Simulation summary

Calculations on orthorhombic GaAl₂N₃ [Immm] ((001) plane strained biaxially by +1%) with DFT-PBE yield a theoretical smallest direct gap of 2.633 eV. Experiment gives GaAl2N3 (alloy, P63mc) a band gap of 4.87 eV (film, optical transmittance and reflectance). Calculations on cubic TiMoRe₂ [Fm3̄m] ((110) plane strained biaxially by -3%) with SCAN yield a theoretical band gap of 0.0 eV. Calculations on orthorhombic Sc₂AlInN₄ [Imma] (6 GPa) with DFT-PBEsol yield a volume of 11 Å³/atom. With DFT-PBE, we obtain for cubic calcium zirconate (fixed SrZrO₃ cell) a theoretical smallest direct gap of 3.628 eV. With DFT-PBEsol, we obtain for rhombohedral IrPt [R3̄m] a lowest optical phonon at the zone centre (negative if imaginary) of 111.8 cm⁻¹. Calculations on tetragonal PbZn₂PSb [P4mm] (2 GPa) with DFT-PBE yield a volume of 25 Å³/atom. Calculations on CaCo2ZrO6 [R32] (at 3 GPa) with DFT-PBEsol yield a change in volume of -1.353 %. With PBE+D3(BJ), we obtain for orthorhombic WCTe [Cmc2₁] a density of states within about 0.2 eV of the Fermi level of 0.491 states/eV per atom. Calculations on monoclinic Ti₅Nb₂N₇ [C2/m] (ordering with C2/m symmetry, 48% of pairs unlike) with DFT (LDA) yield a volume of 10 Å³/atom. With DFT-r2SCAN, we obtain for SbSe3 [P4/mmm] (remark: doubtful) a mean Fermi velocity of 10.78 10⁵ m/s. Calculations on CdAg [Pm-3m] with DFT (LDA) yield a volume of 18 Å³/atom. When it is measured, the volume is 18.46 Å³/atom (diffraction). Calculations on cubic Sr₂MgIrO₆ [Fm3̄m] ((111) plane strained biaxially by +1%) with DFT-PBE yield a lattice constant a of 7.990 Å, a density of 6.353 g/cm³, a mean distance to the nearest neighbour of 2.128 Å, a shortest distance from Sr to its first shell of neighbours of 2.798 Å, a longest distance from Sr to its first shell of neighbours of 2.841 Å and a strain normal to the (111) plane of -0.718 %.